Calculated properties

DFT-PBE run on Co3Fe (Pm-3m), neutral Fe-on-Co antisite, 32-atom cell finished: mean density of states in a window of roughly ±0.4 eV centred on E_F = 1.144 states/eV per atom, spin polarization ratio near the Fermi energy = -37.65 %, total magnetization of the cell = 59.26 μ_B, largest local magnetic moment (spin contribution) = 2.559 μ_B
DFT-PBEsol run on ZrMoS₄ (Pmmn, #59), Lu_{Zr} center, 1 in 4 finished: mean density of states in a window of roughly ±0.4 eV centred on E_F = 0.571 states/eV per atom
DFT-PBE run on ε-Fe2N-type W₂C, V_{C}⁰ center (site 2 of 2), 27-atom cell finished: mean density of states in a window of roughly ±0.4 eV centred on E_F = 0.510 states/eV per atom
DFT (LDA) run on rock salt HfC (Fm3̄m, #225), Zr_{Hf} center, 1 in 16 finished: mean density of states in a window of roughly ±0.4 eV centred on E_F = 0.147 states/eV per atom
rSCAN run on GeSi₇ (R3, #146), Bi_{Ge} center, 1 in 4 finished: mean density of states in a window of roughly ±0.4 eV centred on E_F = 0.158 states/eV per atom
DFT-PBE run on HfNbCN (R3m), Ta substituting for Nb, 1 in 7 finished: mean density of states in a window of roughly ±0.4 eV centred on E_F = 0.302 states/eV per atom
DFT-r2SCAN run on fluorite-type LaH₂, V_{La}⁰ center, 48-atom cell finished: mean density of states in a window of roughly ±0.4 eV centred on E_F = 0.286 states/eV per atom
DFT-PBE run on α-Sn finished: mean density of states in a window of roughly ±0.4 eV centred on E_F = 0.106 states/eV per atom, G_H = 20.54 GPa, VRH-averaged elastic modulus E = 51.74 GPa, c11 = 55.14 GPa, c12 = 26.24 GPa, c44 = 25.99 GPa [observed: C11 69 GPa (gray tin, 300 K), C12 33 GPa (inelastic neutron scattering data), C44 36.2 GPa (inelastic neutron scattering); Sn (tetragonal (white tin), I41/amd): Young's modulus 53 GPa; Sn (β-Sn (white), I41/amd): shear modulus 19.9 GPa]
DFT-PBEsol run on CuTi₂S₄ (I4₁/amd, #141), Pt_{Ti} center, 1 in 8 finished: mean density of states in a window of roughly ±0.4 eV centred on E_F = 0.449 states/eV per atom
DFT-PBEsol run on ζ′-Au₅Sn, Sb_{Sn} center, 1 in 4 (remark: doubtful) finished: mean density of states in a window of roughly ±0.4 eV centred on E_F = 0.255 states/eV per atom
DFT-PBEsol run on Sr₂TiTaO₆ (P4/mmm, #123), Bi_{Sr} center, 25% Bi finished: mean density of states in a window of roughly ±0.4 eV centred on E_F = 0.344 states/eV per atom
DFT-r2SCAN run on ReRuB₄ (P6̄m2, #187), V_{B}⁰ center (site 1 of 2), 24-atom cell finished: mean density of states in a window of roughly ±0.4 eV centred on E_F = 0.267 states/eV per atom
DFT-PBEsol run on Mg₆AuAg (P4/mmm, #123) finished: mean density of states in a window of roughly ±0.4 eV centred on E_F = 0.340 states/eV per atom
BLYP run on Mg₆HgSn (P4/mmm, #123), Hg_{Sn}⁰ center, 32-atom cell finished: mean density of states in a window of roughly ±0.4 eV centred on E_F = 0.388 states/eV per atom
DFT-r2SCAN run on ScV₂N₂Br (P6̄m2, #187), P_{Br} center, 1 in 4 finished: mean density of states in a window of roughly ±0.4 eV centred on E_F = 0.657 states/eV per atom, spin polarization ratio near the Fermi energy = 28.64 %, total magnetization of the cell = 9.349 μ_B, largest local magnetic moment (spin contribution) = 1.310 μ_B
DFT-PBE run on LaZn₂AlAs (P4/nmm, #129) finished: mean density of states in a window of roughly ±0.4 eV centred on E_F = 0.333 states/eV per atom
optB88-vdW run on B2 AlRu (Pm3̄m, #221), Ag_{Ru} center, 1 in 16 (remark: doubtful) finished: mean density of states in a window of roughly ±0.4 eV centred on E_F = 0.640 states/eV per atom
rSCAN run on In₂GaP₂Bi (P3m1, #156), Se_{P} center (next to 1 Ga and 3 In), under -1% of biaxial strain in the (0001) plane (on the ordered crystal's own axes), 25% Se finished: mean density of states in a window of roughly ±0.4 eV centred on E_F = 0.230 states/eV per atom
DFT-PBE run on LiAg₂ (P3̄m1, #164), In_{Ag} center, 1 in 18 (remark: doubtful) finished: mean density of states in a window of roughly ±0.4 eV centred on E_F = 0.241 states/eV per atom
DFT-PBEsol run on KFe₂As₂ (I4/mmm, #139), Mn_{Fe} center, 1 in 10 finished: mean density of states in a window of roughly ±0.4 eV centred on E_F = 0.764 states/eV per atom, spin polarization ratio near the Fermi energy = -50.85 %, total magnetization of the cell = 7.971 μ_B, largest local magnetic moment (spin contribution) = 2.439 μ_B
DFT-PBEsol run on Si5GeC2 (P-42m) finished: mean density of states in a window of roughly ±0.4 eV centred on E_F = 0.173 states/eV per atom
DFT-PBE run on Fe₂Co₃Ni₃ (Pmmm, #47) finished: mean density of states in a window of roughly ±0.4 eV centred on E_F = 0.875 states/eV per atom, spin polarization ratio near the Fermi energy = -51.81 %, G_H = 95.64 GPa, VRH-averaged elastic modulus E = 246.8 GPa, largest local magnetic moment (spin contribution) = 2.737 μ_B
DFT-PBEsol run on CoAl₂ (P3̄m1, #164), Ga_{Al} center, 12.5% Ga finished: mean density of states in a window of roughly ±0.4 eV centred on E_F = 0.643 states/eV per atom, spin polarization ratio near the Fermi energy = -13.85 %, total magnetization of the cell = 1.815 μ_B, largest local magnetic moment (spin contribution) = 0.523 μ_B
LAK run on Sn₃Si₅ (P3m1, #156), P_{Si} center (site 4 of 5), 1 in 20 (remark: doubtful) finished: mean density of states in a window of roughly ±0.4 eV centred on E_F = 0.201 states/eV per atom